CaZr2Ru2 in I4/mmm, no. 139 | HSE06 hybrid DFT | theoretical energy band gap 0.00 eV
ZrSi2C3 in Pmm2, no. 25 | HSE06 hybrid DFT | theoretical energy band gap 0.87 eV
BeZnSe2 in P-4m2, no. 115, [001] axis strained by +2%, remaining dimensions unchanged | HSE06 hybrid DFT | theoretical energy band gap 3.38 eV
TaNbInC in P-3m1, no. 164 | DFT-LDA | theoretical energy band gap 0.00 eV
Au2CuPS4 in I-4, no. 82 | optB88-vdW | theoretical energy band gap 0.23 eV
SrAgGe3 in I4mm, no. 107 | HSE06 hybrid DFT | theoretical energy band gap 0.00 eV
MnPdNi4 in F-43m, no. 216 | HISS | theoretical energy band gap 0.00 eV
ordered In0.25Al0.75P0.5Sb0.5 in R3m, no. 160, +1% isotropic strain within the (0001) plane | r2SCAN0 | theoretical energy band gap 2.04 eV
ordered Hf0.5Zr0.5O2 in P2/c, no. 13 | HSEsol | theoretical energy band gap 5.69 eV
CsCl-type rhodium aluminide, +2% equibiaxial strain in (111), other strain components zero | DFT (PBEsol) | theoretical energy band gap 0.00 eV
LaCo3Pd2 in Cmmm, no. 65 | HSE06 hybrid DFT | theoretical energy band gap 0.00 eV
ordered TiS1.5Te0.5 in P3m1, no. 156 | r2SCAN-L | theoretical energy band gap 0.00 eV
CaTa2O6 in C2/m | TASK | theoretical energy band gap 5.32 eV [observed: CaTa2O6 (phase not stated): band gap 4.0 eV]
alpha-silver aluminate, [1-100] axis strained uniaxially by -2.25% | DFT (PBEsol) | theoretical energy band gap 1.44 eV [observed: unstrained AgAlO2 (R-3m): optical gap 3.6 eV (powder, diffuse reflectance)]
Pt2CoAl3 in P4/mmm, no. 123, [110] axis strained by +1.5%, remaining dimensions unchanged | HISS | theoretical energy band gap 0.00 eV
Cu2AlBS4 in I-4, no. 82 | SCAN | theoretical energy band gap 2.17 eV
NaSbSe2 in R-3m, no. 166, -0.75% isotropic strain within the (11-20) plane | HSE06 hybrid DFT | theoretical energy band gap 1.09 eV [observed: unstrained NaSbSe2 (Fm-3m): band gap 1.3 eV (298 K, approximate)]
CdHe2HfF6 in Fm-3m, no. 225, keeping the CdHe2TiF6 lattice | DSH | theoretical energy band gap 13.06 eV
Pb3SnS2Se2 in Cmmm | HSE06 hybrid DFT | theoretical energy band gap 0.20 eV
iron pyrite (FeS2) | DSH | theoretical energy band gap 2.55 eV
solid hydrogen peroxide (HO), +2.4% isotropic strain within the (110) plane | DD-r2SCANH | theoretical energy band gap 10.57 eV
ordered In0.25Al0.75N in Pm, no. 6, +2% isotropic strain within the (010) plane | MGGAC | theoretical energy band gap 2.57 eV
TiMo2Zr6N3 in C2/m, no. 12 | HSE06 hybrid DFT | theoretical energy band gap 0.00 eV
PdAuIn2 in P4/mmm, no. 123, under an applied pressure of 5 GPa | WC+SOC | theoretical energy band gap 0.00 eV